Computed values

When TaNO (C2/m) (biaxial ε∥ = +1.2%, (100) plane) is calculated with DFT (r2SCAN), the lattice constant a is 12.96 Å, the lattice constant b is 3.903 Å, the lattice constant c is 6.803 Å, the density is 8.586 g/cm³, the mean distance to the nearest neighbour is 1.948 Å and the shortest distance from N to its first shell of neighbours is 1.903 Å. When TaNO (C2/m) is measured, a = 12.931, b = 3.874, c = 6.698 Å (powder X-ray diffraction, on the paper's own axes). We ran DFT (r2SCAN) on CoPtSi4 (P4/mmm) (at 9 GPa) and found that its lattice constant a is 3.748 Å, its lattice constant c is 5.747 Å, its density is 7.537 g/cm³, its mean distance to the nearest neighbour is 2.307 Å, its shortest distance from Pt to its first shell of neighbours is 2.450 Å and its longest distance from Pt to its first shell of neighbours is 2.450 Å. We ran DFT (r2SCAN) on CuGaAl (P4/nmm) and found that its lattice constant a is 4.093 Å, its lattice constant c is 5.629 Å, its density is 5.644 g/cm³ and its mean distance to the nearest neighbour is 2.481 Å. When LiO (P42/mnm) (pressure: 3 GPa) is calculated with DFT (r2SCAN), the lattice constant a is 4.581 Å, the lattice constant c is 3.459 Å, the density is 2.099 g/cm³, the mean distance to the nearest neighbour is 1.696 Å, the shortest distance from O to its first shell of neighbours is 1.508 Å and the longest distance from O to its first shell of neighbours is 1.508 Å. As measured, LiO (hexagonal, P63/mmc) at ambient pressure has a density of 2.31 g/cm³ (298 K). When In4Al2NSbAs4 (Pm) (uniaxially strained by +1.5% along [100]) is calculated with DFT (r2SCAN), the lattice constant a is 7.302 Å, the lattice constant b is 4.079 Å, the lattice constant c is 10.15 Å, the density is 5.211 g/cm³, the mean distance to the nearest neighbour is 2.429 Å and the shortest distance from N to its first shell of neighbours is 2.181 Å. We ran HSE06+D3 on HfAs2O6F2 (P-3m1) and found that its lattice constant a is 5.643 Å, its density is 4.566 g/cm³ and its mean distance to the nearest neighbour is 1.697 Å. We ran DFT (r2SCAN) on Rb2Na2ZrS3Se (P1) and found that its lattice constant a is 6.815 Å, its lattice constant b is 6.894 Å, its lattice constant c is 7.526 Å, its density is 2.497 g/cm³, its mean distance to the nearest neighbour is 2.701 Å and its mean distance from Rb to its 4 nearest neighbours is 3.434 Å. When CaZrGeO5 (C2/c) (-0.8% biaxial strain in the (001) plane) is calculated with DFT (r2SCAN), the lattice constant a is 6.787 Å, the lattice constant b is 9.075 Å, the lattice constant c is 7.470 Å, the density is 4.441 g/cm³, the mean distance to the nearest neighbour is 1.880 Å and the shortest distance from Ge to its first shell of neighbours is 1.751 Å. When BeZn3S2Se2 (Cmm2) (biaxial ε∥ = +0.5%, (001) plane) is calculated with DFT (r2SCAN), the lattice constant a is 7.654 Å, the lattice constant b is 7.698 Å, the lattice constant c is 5.368 Å, the density is 4.486 g/cm³, the mean distance to the nearest neighbour is 2.258 Å and the shortest distance from Be to its first shell of neighbours is 2.161 Å. We ran DFT (r2SCAN) on Au2HPS4 (P1) (biaxial ε∥ = +3%, (001) plane) and found that its lattice constant a is 6.343 Å, its lattice constant b is 6.353 Å, its lattice constant c is 6.298 Å, its density is 4.582 g/cm³, its mean distance to the nearest neighbour is 1.945 Å and its shortest distance from H to its first shell of neighbours is 1.352 Å. We ran DFT (r2SCAN) on BaO4 (C2/c) and found that its lattice constant a is 4.944 Å, its lattice constant b is 8.432 Å, its lattice constant c is 6.744 Å, its density is 4.762 g/cm³, its mean distance to the nearest neighbour is 1.606 Å and its β of the conventional cell is 92.71 °. When Sc2SiSe (C2/m) is calculated with DFT (r2SCAN), the lattice constant a is 6.664 Å, the lattice constant b is 3.845 Å, the lattice constant c is 6.815 Å, the density is 3.962 g/cm³, the mean distance to the nearest neighbour is 2.718 Å and the mean distance from Si to its 6 nearest neighbours is 2.692 Å. We ran DFT (r2SCAN) on fergusonite LaNbO4 (C2/c) (+1% biaxial strain in the (010) plane) and found that its lattice constant a is 7.474 Å, its lattice constant b is 11.47 Å, its lattice constant c is 5.293 Å, its density is 5.783 g/cm³, its mean distance to the nearest neighbour is 1.978 Å and its shortest distance from O to its first shell of neighbours is 1.854 Å. In experiments on LaNbO4 (C2/c), a = 7.358, b = 11.538, c = 5.213 Å (single crystal, single-crystal X-ray diffraction, on the paper's own axes). In experiments on unstrained LaNbO4 (monoclinic, C2/c), the density is 5.906 g/cm³ (powder, X-ray density, XRD unit cell). When AlB4P5 (R3m) is calculated with DFT (r2SCAN), the lattice constant a is 3.318 Å, the lattice constant c is 41.70 Å, the density is 2.821 g/cm³ and the mean distance to the nearest neighbour is 1.998 Å. When Mo2Cr3Fe (R-3m) (-3% uniaxial strain along [11-20]) is calculated with DFT (r2SCAN), the lattice constant a is 4.703 Å, the lattice constant c is 11.98 Å, the density is 8.961 g/cm³, the mean distance to the nearest neighbour is 2.457 Å, the shortest distance from Mo to its first shell of neighbours is 2.716 Å and the longest distance from Mo to its first shell of neighbours is 2.964 Å. We ran r2SCAN+rVV10 on CdSn2O2Br2 (C2/m) and found that its lattice constant a is 12.57 Å, its lattice constant b is 3.726 Å, its lattice constant c is 8.278 Å, its density is 5.727 g/cm³, its mean distance to the nearest neighbour is 2.346 Å and its β of the conventional cell is 125.9 °. We ran DFT (r2SCAN) on ordered BeS0.5Te0.5 (I-42d) (biaxial ε∥ = +2.4%, (001) plane) and found that its lattice constant a is 5.392 Å, its lattice constant c is 10.29 Å, its density is 3.943 g/cm³, its mean distance to the nearest neighbour is 2.237 Å, its shortest distance from S to its first shell of neighbours is 2.165 Å and its longest distance from S to its first shell of neighbours is 2.165 Å. When CdZn4Se4Te (R3m) (biaxial ε∥ = +0.8%, (11-20) plane) is calculated with DFT (r2SCAN), the lattice constant a is 4.132 Å, the lattice constant c is 51.53 Å, the density is 5.382 g/cm³, the mean distance to the nearest neighbour is 2.507 Å, the shortest distance from Te to its first shell of neighbours is 2.643 Å and the longest distance from Te to its first shell of neighbours is 2.746 Å. We ran r2SCAN+rVV10 on W2OF8 (C2/m) (biaxial ε∥ = +1.2%, (001) plane) (remark: doubtful: two programs disagree under rVV10) and found that its lattice constant a is 5.949 Å. We ran DFT (r2SCAN) on SrMg2P2O8 (P-3) and found that its lattice constant a is 5.234 Å, its lattice constant c is 7.845 Å, its density is 2.910 g/cm³ and its mean distance to the nearest neighbour is 1.667 Å. We ran DFT (r2SCAN) on Hf2MoPt (P4/mmm) and found that its lattice constant a is 3.338 Å, its lattice constant c is 6.473 Å, its density is 14.92 g/cm³ and its mean distance to the nearest neighbour is 2.852 Å. When MgZn2O3 (I4/mmm) (biaxial ε∥ = -0.8%, (001) plane) is calculated with DFT (r2SCAN), the lattice constant a is 2.984 Å, the lattice constant c is 12.85 Å, the density is 5.894 g/cm³, the mean distance to the nearest neighbour is 2.110 Å, the shortest distance from Zn to its first shell of neighbours is 2.110 Å and the longest distance from Zn to its first shell of neighbours is 2.159 Å. When SiTe2 (I-42d) (-0.8% uniaxial strain along [001]) is calculated with DFT (r2SCAN), the lattice constant a is 6.500 Å, the lattice constant c is 9.823 Å, the density is 4.535 g/cm³, the mean distance to the nearest neighbour is 2.528 Å, the shortest distance from Si to its first shell of neighbours is 2.528 Å and the longest distance from Si to its first shell of neighbours is 2.528 Å. As measured, unstrained SiTe2 (phase not stated) has a density of 4.39 g/cm³. We ran hybrid DFT (HSE06) on CaBi2HfO6 (R3) (biaxial ε∥ = -3.6%, (0001) plane) and found that its lattice constant a is 5.717 Å, its lattice constant c is 15.38 Å, its density is 8.385 g/cm³, its mean distance to the nearest neighbour is 2.139 Å, its shortest distance from Bi to its first shell of neighbours is 2.241 Å and its longest distance from Bi to its first shell of neighbours is 2.529 Å.